First-principles data

Formula & Symmetry & Case & Theory & Remark & Result & observed \\
\hline
Ba2Al3InO8 & P3 & - & r2SCAN & - & highest Γ-point phonon frequency of the simulation cell 963.4 cm^-1 & - \\
TiCuAl$_{2}$ & P4/mmm & - & HISS & - & Debye temperature Θ$_{D}$ from the average sound velocity 557.8 K & - \\
Sr$_{3}$SSe$_{2}$ & Immm & - & r2SCAN & - & static relative permittivity 10.6 & - \\
AgPtAs & F-43m & - & PET-OMat-S (machine-learned potential) & - & elastic constant C$_{11}$ 116.9 GPa; elastic constant C$_{12}$ 114.4 GPa; elastic constant C$_{44}$ -12.22 GPa & - \\
ZnO & P3m1 & +1.2% biaxial strain in the (0001) plane & HSE06 & without LO-TO splitting & maximum zone-center phonon frequency (no LO-TO splitting) 561 cm^-1 & unstrained ZnO (P63mc): highest zone-centre phonon 551.7 cm⁻¹ (single crystal, 10 K, inelastic neutron scattering) \\
Ag$_{2}$B$_{2}$SeTe$_{3}$ & C2 & ε$_{biax}$ = -1.5% in the (001) plane & PBEsol & without LO-TO splitting & maximum zone-center phonon frequency (no LO-TO splitting) 569 cm^-1 & - \\
Ta$_{5}$V & Cmmm & - & SevenNet-l3i5 (machine-learned potential) & without LO-TO splitting & maximum zone-center phonon frequency (no LO-TO splitting) 204 cm^-1 & - \\
wurtzite AlP & P6$_{3}$mc & P = 1.5 GPa & r2SCAN & - & mean atomic volume 20.2 Å³ per atom & - \\